{"formula": "MgS", "sg": "P63mc, hexagonal", "xc": "HSE06@PBE", "calculated band gap [eV]": 4.64}
{"formula": "BaAl2TiO6", "sg": "R32, rhombohedral", "xc": "hybrid DFT (HSE06)", "calculated band gap [eV]": 2.78}
{"formula": "LaNbO4", "sg": "Cmmm", "xc": "SCAN", "calculated band gap [eV]": 2.37, "measured": "LaNbO4 (monoclinic fergusonite, C2/c): band gap 4.35 eV (powder, UV-vis diffuse reflectance)"}
{"formula": "TiO2", "sg": "P3221", "case": "-0.8% biaxial strain in the (0001) plane", "xc": "PBE0", "calculated band gap [eV]": 5.83, "measured": "unstrained TiO2 (anatase, I41/amd): band gap 3.2 eV (bulk)"}
{"formula": "SrC2", "sg": "I4/mmm", "case": "on the lattice of CaC2", "xc": "HSE06@PBE", "calculated band gap [eV]": 2.27}
{"formula": "SrAl2HfO6", "sg": "P4/mmm, tetragonal", "case": "external pressure of 10 GPa", "xc": "HSE06@PBE", "calculated band gap [eV]": 4.00}
{"formula": "Ga2SeS", "case": "sheet", "xc": "DFT-PBE", "calculated band gap [eV]": 1.82}
{"formula": "t-ZrO2", "xc": "WC", "calculated band gap [eV]": 4.03, "measured": "band gap 5.8 eV (tetragonal)"}